GeSi₂N₄ in P2₁/m, (010) slab, 7.4 Å thick layer / PET-MAD-S 1.6 (machine-learned potential) / E_surf: 2.74 J m-2
Ni2AuIn2 in P3m1, (11-20) surface, 8.6 Å film / GGA-PBE (remark: doubtful: it includes the strain energy of another functional's geometry) / E_surf: 1.09 J m-2
ZnSe, (110) slab, 8.0 Å thick layer / HSE06@PBE / ionization potential (IP): 6.37 eV [measured: ionisation energy 6.82 eV ((110) face)]
ordered PbZr₀.₅Ti₀.₅O₃ in Amm2 / GGA-PBE / average volume per atom: 14.4 Å³ per atom
ordered Ge₀.₂Si₀.₈ in Cm, phosphorus incorporated on the silicon sublattice (site 1 of 8), site fraction 1/24 / MACE-MPA-0 (machine-learned potential) / substitution energy E_sub: -0.02 eV
ordered HgSe₀.₈Te₀.₂ in I-4m2, (100) slab, 4.4 Å thick layer / GGA-PBEsol / E_surf: 0.16 J m-2
ordered Al₀.₅Ga₀.₅Sb in P-4m2 / GGA-PBE / calculated bandgap: 0.40 eV
Pt₃TeSe₅ in P3m1 / r²SCAN (remark: doubtful: it includes the strain energy of another functional's geometry) / E_f: -0.43 eV per atom
In4TeSeS2 in Cm, sheet, 2 layers / PBE+D3(BJ) (remark: doubtful) / E_vac − E_CBM: 4.73 eV
γ-Fe₂SiO₄ / DFT-LDA / length of lattice vector a: 8.082 Å / density: 5.128 g cm⁻³ / avg. NN distance rNN: 1.770 Å / Si–neighbour distance averaged over the 4 closest atoms: 1.646 Å [measured: a = 8.234 Å (powder), density 4.85 g/cm³ (spinel)]
tetragonal CdCu₂GeSe₄, (100) slab, 11.5 Å thick layer / GGA-PBEsol / avg. NN distance rNN: 2.359 Å / slab thickness between the outermost nuclei: 11.58 Å / minimum atomic pair distance r_min: 2.240 Å
rocksalt PbSe in Fm-3m / GGA-PBEsol / calculated bandgap: 0.15 eV [measured: band gap 0.26 eV (rocksalt, direct)]
ordered GaTe₀.₅Se₀.₅ in P3m1, atomically thin sheet, 2L / PBE+D3(BJ) / calculated bandgap: 0.93 eV [measured: GaTe0.5Se0.5 (alloy, monoclinic, C2/m): band gap 1.8 eV (nanostructure, photoluminescence)]
ordered In₀.₂Ga₀.₄Al₀.₄P in Imm2, (100) slab, 7.8 Å thick layer / GGA-PBEsol / ionization potential (IP): 5.33 eV
MnCoAl2, (110) film, about 8 Å thick, with Ga for the outermost Al / GGA-PBE / WF: 4.72 eV
ordered W₀.₅Mo₀.₅Se₀.₅S₁.₅ in P3m1 / r2SCAN+D3(BJ) / Voigt–Reuss–Hill shear modulus: 41.62 GPa / polycrystalline Young's modulus (Hill): 101.1 GPa / enthalpy of mixing ΔH_mix from the P-6m2 end members WMoSe₄ and WMoS₄: -0.774 meV per atom / Poisson's ratio (Voigt–Reuss–Hill average): 0.214
C3Si5 in R3m, (11-20) surface, 6.4 Å film / GGA-PBE / density of states N(E) averaged over approximately EF ± 0.2 eV: 0.230 states/eV per atom
MgSc2V2Cd in Cmmm / PET-OMat-S (machine-learned potential) / average volume per atom: 19.8 Å³ per atom
ordered CsMgBr₁.₅I₁.₅ in P-6m2 / r²SCAN / calculated bandgap: 4.36 eV
AlGa₂P₂Sb in Imm2, neutral native phosphorus interstitial, -2.25% biaxial strain in the (001) plane ({001} in the parent tetragonal cell), 30-atom supercell, referenced to the pure elements / GGA-PBEsol / formation energy: 2.30 eV
ZnTe, selenium incorporated on the tellurium sublattice, site fraction 1/16 / GGA-PBEsol / substitution energy E_sub: -0.41 eV
Zr₅CN₄ in C2/m, neutral nitrogen monovacancy (site 2 of 2), supercell of 30 atoms / r²SCAN / mean outward NN displacement Δr around the defect: 0.068 Å / largest host-atom relaxation distance: 0.086 Å
ordered In₀.₅Al₀.₅S₀.₇₅Se₀.₂₅ in Pm / GGA-PBEsol / average electronic part of the relative permittivity: 9.490 / orientationally averaged refractive index in the long-wavelength limit: 3.081
Li2CPN in Fmm2 / HSE06@PBE / calculated bandgap: 2.93 eV
Ag₂S in Cmcm, nitrogen incorporated on the sulfur sublattice, doped at 1 in 8, biaxially strained by -2.4% in the (001) plane / PET-OMat-S (machine-learned potential) (remark: doubtful: it relaxed to a cell whose proportions differ from the given one's by over 8%) / substitution energy E_sub: 2.72 eV
Au₃Ti in I4/mmm, (100) slab, 6.4 Å thick layer / GGA-PBEsol / density of states N(E) averaged over approximately EF ± 0.2 eV: 0.798 states/eV per atom / largest on-site spin moment: 0.000 μB
HfO₂ in Pbca, nitrogen incorporated on the oxygen sublattice (4-fold site), site fraction 1/32 / r²SCAN / substitution energy E_sub: 5.62 eV
BiHfSrSb₅ in P4/mmm / PET-OMat-S (machine-learned potential) / E_f: -0.18 eV per atom
ordered GeI₁.₂₅Br₀.₇₅, atomically thin sheet / GGA-PBEsol (remark: doubtful: the cell and its end members may not have kept one structure) / alloy formation energy referenced to the corresponding GeI₂ and GeBr₂ sheets: 4.038 meV per atom
ordered PbSe₀.₅S₀.₅ in P4/mmm / GGA-PBEsol / average volume per atom: 27.1 Å³ per atom
CoMnGe in P6₃/mmc / GGA-PBEsol / E_f: -0.21 eV per atom
ZnIn2Se4 in I-4 / DFT-LDA / E_f: -0.57 eV per atom